Calculated properties

compound & space group & theory & remark & heat of formation [eV atom⁻¹] & lab value \\
\hline
ZrSi7C5Ge3 & Pm & LDA & - & 0.07 & - \\
CsCl-type LiHg & Pm-3m & PBE & - & -0.39 & formation enthalpy = -87 kJ/mol (291 K, thermochemical data quoted from Bichowsky and Rossini) \\
ordered Cs$_{0.5}$K$_{0.5}$CaP & Pmmm & PBEsol & - & -0.56 & - \\
SiC & P6$_{3}$/mmc & vdW-DF-C09 & - & 0.49 & SiC (3C, F-43m): formation enthalpy = -62.7 kJ/mol (298 K) \\
Mo$_{3}$B & Cmcm & PET-OMat-S (machine-learned potential) & - & -0.18 & - \\
InB$_{3}$N$_{2}$P$_{2}$ & P3m1 & PET-OMAD-S (machine-learned potential) & doubtful: it includes the strain energy of another functional's geometry & 0.51 & - \\
AuGaNCl & R3m & vdW-DF & - & -0.06 & - \\
LuCuNI & P3m1 & PET-OMat-S+D3(BJ) (machine-learned potential) & - & -0.94 & - \\
tetragonal BaTiO$_{3}$ & P4mm & PBEsol & - & -3.19 & formation enthalpy = -3.441 eV/atom (298 K, Barin's thermochemical tables) \\
TiSnSe$_{4}$ & P3m1 & LDA & - & -0.70 & - \\
Ba$_{2}$La$_{3}$Ni$_{3}$Si$_{4}$ & P$\bar{6}$2m & PBE & - & -0.48 & - \\
Mo$_{2}$ZrVSe$_{8}$ & P$\bar{3}$m1 & r2SCAN+rVV10 & doubtful: it includes the strain energy of another functional's geometry & -0.78 & - \\
Hf$_{3}$Nb$_{2}$Al$_{3}$ & P6$_{3}$/mcm & PBE & doubtful: it includes the strain energy of another functional's geometry & -0.34 & - \\
Ta3Si3CGe5 & P3m1 & optB88-vdW & - & 0.37 & - \\
Mg2Au3Zn & R-3m & LDA & doubtful: it includes the strain energy of another functional's geometry & -0.39 & - \\
BaTi$_{2}$HfO$_{6}$ & R32 & PW91 & doubtful: it includes the strain energy of another functional's geometry & -3.10 & - \\